Computed values

| Formula | Space group | Case | Theory | Remark | Result | observed |
|---|---|---|---|---|---|---|
| ordered Ta0.5Nb0.5 | Pmm2, orthorhombic | - | DFT (r2SCAN) | - | elastic Debye temperature 245.1 K | Ta0.5Nb0.5 (alloy, Im-3m): Debye temperature = 261 K |
| CsSnF3 | R3c | on the lattice of CsPbF3 | DFT (r2SCAN) | - | theoretical band gap 3.8 eV | - |
| beta-quartz silica | - | uniaxial strain ε = -0.8% along [0001] | DFT-PBEsol | doubtful | hole mass (harmonic mean over directions) 2.912 m_e | - |
| gamma-CuTi-type TiAg | - | uniaxial strain ε = +1.6% along [110] | HLE17 | doubtful | mean Fermi velocity 2.583 10⁵ m/s | - |
| ScFe5 | P6/mmm, hexagonal | - | DFT-PBEsol | - | formation energy -0.1 eV per atom | - |
| Sc3Ag3VTe8 | R-3m, rhombohedral | - | PET-OMat-S (machine-learned potential) | - | volume 28 Å³ per atom | - |
| zinc metastannate | Amm2, orthorhombic | - | evGW@r2SCAN | - | theoretical smallest direct gap 3.077 eV | ZnSnO3 (R-3): optical gap = 3.7 eV (at an unstated temperature, by optical absorption) |
| SrCuSBr | P4/nmm, tetragonal | - | LDA+SOC | - | theoretical band gap 0.2 eV | - |
| Mo4GeC2As | P-6m2, hexagonal | - | MACE-MPA-0 (machine-learned potential) | - | shear modulus (Hill average) 96.22 GPa; Young's modulus (Hill average) 254.1 GPa; elastic constant C11 354.7 GPa; elastic constant C12 159.8 GPa; elastic constant C13 187.2 GPa; elastic constant C33 341.7 GPa | - |
| SrCd4Ge3 | P4/mmm, tetragonal | - | DFT-PBEsol | - | formation energy -0.2 eV per atom | - |
| Y2C | R-3m | - | hybrid DFT (HSE06) | - | elastic Debye temperature 331.0 K | - |
| ordered HgSe0.125Te0.875 | Fmm2, orthorhombic | - | PBEsol+D3 | doubtful: it includes the strain energy of another functional's geometry | formation energy -0.1 eV per atom | - |